Simulation summary

Compound  Space group  System  Method  Remark  Result  lab value
RhV7  I4/mmm, no. 139  -1% biaxial strain in the (001) plane  GGA-PBEsol  doubtful: the average over energy may be far from the value at the Fermi level itself, and can even change the other way  density of states N(E) averaged over approximately EF ± 0.2 eV 0.840 states/eV per atom  -
FSSc  P4/nmm, no. 129  -  PET-OMAD-S+D3(BJ) (machine-learned potential)  -  second-order elastic constant C44 68.99 GPa; polycrystalline Poisson's ratio ν (Hill average) 0.258; polycrystalline P-wave velocity 7.567 km s⁻¹; isotropic aggregate VS 4.324 km s⁻¹; elastic Debye temperature θD 608.2 K  -
Al3AsN2  R32, no. 155  -  r²SCAN+rVV10  -  density 2.542 g/cm3; nearest-neighbor distance averaged over all atoms 1.893 Å; lattice constant a 5.453 Å; average first-shell bond length around the Al site 1.804 Å  -
Se8SnW3  Imm2, no. 44  -  rev-vdW-DF2  -  cell volume per atom 22 A^3/atom  -
AlMnNb  P6_3/mmc, no. 194  spins alternating (0001) planes  r²SCAN  -  magnetization M 0.0 μB per atom  -
C16H28N2O2Zn  C2, no. 5  -  HSE06+D3  -  lattice constant a 21.27 Å; b 5.651 Å; c lattice constant 17.42 Å; density 1.367 g/cm3; nearest-neighbor distance averaged over all atoms 1.141 Å; cell angle beta (conventional cell) 126.7 degrees  a = 21.57, b = 5.671, c = 17.928 Å (single crystal, 110 K, single-crystal X-ray diffraction, on the paper's own axes)
CdRb2SiTe4  I-42m, no. 121  -  r²SCAN  -  K0 18 GPa  -
CrHfN3V  P3m1, no. 156  -  SOGGA11  -  formation energy -1.1 eV/atom  -
Sc6BC  P2/m  +1.6% biaxial strain in the (001) plane  r²SCAN  -  cell volume per atom 21 A^3/atom  -
Co2Ni8Rh  C2/m, no. 12  -2.4% biaxial strain in the (010) plane  GGA-PBEsol  -  lattice constant a 12.35 Å; b 3.586 Å; c lattice constant 5.400 Å; density 9.928 g/cm3; nearest-neighbor distance averaged over all atoms 2.382 Å; distance from nickel to the closest atom in its first coordination shell 2.362 Å  -
AuCl3  P2_1/c, no. 14  -  r²SCAN+D3(BJ)  -  lattice constant a 6.475 Å; b 10.93 Å; c lattice constant 6.369 Å; density 4.857 g/cm3; nearest-neighbor distance averaged over all atoms 2.283 Å; cell angle beta (conventional cell) 113.0 degrees  a = 6.57, b = 11.04, c = 6.44 Å (X-ray cell quoted from Acta Cryst. 11, on the paper's own axes), density = 4.7 g/cm³
AgF6Rb2Y  Fm-3m, no. 225  on the lattice of Rb2KYF6  HSE06  -  nearest-neighbor distance averaged over all atoms 2.440 Å; mean distance d_avg of the 6 nearest atoms from the Ag site 2.522 Å  -